Calculated properties

crystal; symmetry; case; method; remark; result; measured
Ru₂Al₃; P-3m1; -; optB88-vdW; without LO-TO splitting; maximum zone-center phonon frequency (no LO-TO splitting) 352 cm-1; -
NiAs-type barium oxide; P6₃/mmc; -; rigid-ion Morse (force field); -; average volume per atom 21 A^3/atom; -
RbBiSe2; R-3m; -; DFT-r2SCAN; -; average volume per atom 32 A^3/atom; -
CaHfNb₂B₈; Immm; -; DFT-PBEsol; -; bulk modulus B_0 241 GPa; -
chalcopyrite silver aluminum selenide; I-42d; +1% uniaxial deformation along [001]; HLE16; -; theoretical direct gap E_g,dir 2.483 eV; unstrained AgAlSe2 (I-42d): band gap 2.55 eV
Cs2TeS2; Cmc21; -; HISS; -; average electron effective mass 0.53 mₑ; -
Pd₄Sn; Cmmm; -; DFT-r2SCAN; doubtful; lattice parameter b 11.13 angstrom; -
PbTi₄O₉; C2; -; DFT (LDA); doubtful: it includes the strain energy of another functional's geometry; formation energy -3.1 eV atom⁻¹; -
Al₂NP; R3m; -4.5% isotropic strain within the (0001) plane; DFT-PBEsol; without LO-TO splitting; maximum zone-center phonon frequency (no LO-TO splitting) 647 cm-1; -
gallium antimonate; C2/m; lattice parameters set to ScSbO₄ values; DFT-r2SCAN; -; "mean nearest-neighbour (NN) spacing 1.955 angstrom; ⟨d⟩ from the Ga site to its 6 NNs 2.095 angstrom"; -
Cs₃RbAu₂P₂; Pm; -; DFT (LDA); -; theoretical VBM–CBM gap 0.5 eV; -
Ti₂MoNi; Fm-3m; lattice parameters set to Ti₂MoAl values; MVS; -; theoretical VBM–CBM gap 0.0 eV; -
Ag₂CuPS₄; I-4; -; PET-OMAD-S (machine-learned potential); -; "C44 23.20 GPa; Hill-averaged Poisson ratio 0.382; longitudinal wave velocity of the polycrystalline aggregate 4.551 km/s; v_t (polycrystal) 1.989 km/s; Debye temperature Θ_D from the average sound velocity 249.6 K"; -
Nb3HfCN3; I4mm; -; DFT-r2SCAN; -; formation energy -1.2 eV atom⁻¹; -
Zr₂Mg₃Ge; Pmm2; -; DFT-PBEsol; -; theoretical VBM–CBM gap 0.0 eV; -
Li2ZnSiS2Te2; C2; -; DFT-HSE06; -; average volume per atom 23 A^3/atom; -
CsRbH2Cl4; I422; -; vdW-DF3-opt2; without LO-TO splitting; maximum zone-center phonon frequency (no LO-TO splitting) 887 cm-1; -
NbMoS₄; Pm; -; rVV10; -; "density of states N(E) averaged over approximately E_F ± 0.4 eV 0.560 states/eV per atom; Γ-point frequency of the computational cell's topmost phonon branch 374.9 cm-1"; -
HgZnSn₂Sb₄; I-4; shear strain of +3% between the [110] and [001] directions; DFT-r2SCAN; -; "E_strained − E_unstrained 2.723 meV atom⁻¹; stress in shear 0.897 GPa"; -
Ga4TeS3; P3m1; -2.25% biaxial strain in the (0001) plane, other dimensions held; rVV10; -; theoretical VBM–CBM gap 0.0 eV; -
ordered Sn₀.₅Ge₀.₅P; I-42d; -; DFT-PBEsol; -; formation energy 0.1 eV atom⁻¹; -
Pd₂CuAl; P4/mmm; -; DFT-PBEsol; -; average volume per atom 13 A^3/atom; -
Mg₃Rh₂Au; Cmmm; -; PET-OMat-S (machine-learned potential); -; average volume per atom 16 A^3/atom; -
BaGeAs₂O₈; C2/m; -; r2SCAN+D3(BJ); -; total (electronic + ionic) dielectric constant 10; -